Computed values

| Formula | Symmetry | System | Method | Remark | Result | experiment |
|---|---|---|---|---|---|---|
| aluminium arsenide (AlAs) | - | under uniaxial strain of -0.75% in the [111] direction | MACE-MPA-0 (machine-learned potential) | - | atomic volume 23.3 Å3/atom | unstrained AlAs (F-43m): volume 22.67 Å³/atom (diffraction) |
| MnCoPd2 | Pmmm | - | MACE-MPA-0 (machine-learned potential) | - | polycrystalline shear modulus in the Voigt-Reuss-Hill approximation 70.48 GPa; modulus of elasticity (Hill average) 183.7 GPa; ω_max(Γ) of the simulation cell 236.9 1/cm | - |
| W3Cr2Si3 | Cmcm, #63 | - | PBE | - | computed band gap on the k-point mesh, which may exceed the true gap (0 if below 0.1 eV) 0.00 eV | - |
| Sn2Ge3Si7 | Cm, #8 | - | PET-MAD-S 1.6 (machine-learned potential) | - | Θ_D (elastic) 384.2 K | - |
| wurtzite nickelous oxide | - | constrained to the ZnO lattice | PBE+U | - | net magnetization 1.00 μB/atom | - |
| TiRu2Al | P4/mmm, #123 | - | WC | - | D(E) averaged from about 0.2 eV below to about 0.2 eV above E_F 0.627 states/eV per atom; average electron speed at the Fermi level 3.874 10⁵ m/s | - |
| Pb3STe2 | P-3m1, #164 | - | PBE | - | bulk modulus 42 GPa | - |
| GeCSi6 | Pm, #6 | -4.5% (001) biaxial strain | PBE | - | computed bandgap energy 0.00 eV | - |
| MgSbBiS | P4/nmm, #129 | under 3 GPa pressure | PBEsol | - | D(E) averaged from about 0.2 eV below to about 0.2 eV above E_F 0.125 states/eV per atom | - |
| Zr3Si3N8 | R-3m, #166 | constrained to the Zr3Ge3N8 lattice | HSE06@PBE | - | computed bandgap energy 2.37 eV | - |
| ordered In0.5Ga0.5AlO3 | Cm, #8 | under uniaxial strain of -3% in the [100] direction | SevenNet-0 (machine-learned potential) | - | strain energy 2.139 meV/atom; uniaxial normal stress (compression negative) -1.551 GPa | - |
| ordered ZnMnAs0.5Sb0.5 | P4mm, #99 | - | PBEsol | - | net magnetization 0.04 μB/atom | - |
| Ti4Co7Ge6 | Im-3m | - | PBE | - | net magnetization 0.00 μB/atom | - |
| Ag2Ta8O21 | C2/m | - | LAK | doubtful: it includes the strain energy of another functional's geometry | formation energy -2.90 eV atom⁻¹ | - |
| Fe4Co3Pt | Im-3m, #229 | - | LDA | - | atomic volume 11.4 Å3/atom | - |
| In4GaAlSb6 | P3m1, #156 | - | PBEsol | - | lowest zone-centre optic mode frequency (negative when imaginary) 23.06 1/cm | - |
| ordered InP0.5As0.5 | P-4m2, #115 | under 2 GPa pressure | SevenNet-l3i5 (machine-learned potential) | - | lowest zone-centre optic mode frequency (negative when imaginary) 60.03 1/cm | - |
| Pr3CdC | Pm-3m | - | PBE | - | net magnetization 1.43 μB/atom | - |
| ordered Mo0.5W0.5 | P4/mmm, #123 | - | PET-OMat-S (machine-learned potential) | - | atomic volume 16.3 Å3/atom | - |
| ordered In0.75Ga0.25P0.25As0.75 | Pmm2, #25 | - | PBEsol | - | formation energy -0.21 eV atom⁻¹ | - |
| LaYNb2O8 | C2, #5 | - | PBEsol | - | computed bandgap energy 3.56 eV | - |
| Li2AgF6 | P42/mnm | - | SevenNet-0 (machine-learned potential) | - | atomic volume 11.8 Å3/atom | - |
| VSnSe4 | - | ultrathin sheet, biaxial strain ε_∥ = +1.6% | PBEsol | doubtful | spin polarization around the Fermi energy 48.86 %; maximum spin magnetic moment on a single atom 0.844 μB | - |
| ordered MnIrSn0.5Si0.5 | Pmn21, #31 | +2% (001) biaxial strain | PBE | - | lattice parameter a 4.145 Å; cell parameter along the b axis 6.280 Å; unit-cell edge length c 7.437 Å; ρ_calc 11.00 g/cm^3; mean nearest-neighbour (NN) spacing 2.513 Å; d_min(Sn–first shell) 2.589 Å | - |
| ordered Sn0.5Ge0.5Se0.25S0.25Te0.5 | Pm, #6 | +3% equibiaxial strain in (001), other strain components zero | LDA | doubtful | strain energy 11.80 meV/atom | - |
| TiZrCu | I4mm, #107 | - | PW91 | - | D(E) averaged from about 0.2 eV below to about 0.2 eV above E_F 0.605 states/eV per atom; average electron speed at the Fermi level 3.492 10⁵ m/s | - |
| Hf2Zr4CO5 | P3m1, #156 | - | PBEsol | - | D(E) averaged from about 0.4 eV below to about 0.4 eV above E_F 0.406 states/eV per atom | - |
| B6N5P | P-6m2, #187 | under 2 GPa pressure | r2SCAN+D3(BJ) | - | atomic volume 9.7 Å3/atom | - |
| ZnCu2P2 | I4/mmm, #139 | - | TPSS | doubtful: it includes the strain energy of another functional's geometry | formation energy 0.13 eV atom⁻¹ | - |
| ordered Sn0.5Si0.5O2 | Cmmm, #65 | under uniaxial strain of +1% in the [100] direction | LDA | - | computed bandgap energy 2.31 eV | - |
| orthorhombic silicon(IV) sulfide | - | -2.25% strain along [010], no Poisson relaxation | PET-MAD-S 1.6+D3(BJ) (machine-learned potential) | - | strain energy 0.656 meV/atom; uniaxial normal stress (compression negative) -0.371 GPa | - |
| Al2Mo | Fm-3m, #225 | constrained to the Al2Cu lattice | rSCAN | doubtful | maximum spin magnetic moment on a single atom 1.185 μB | - |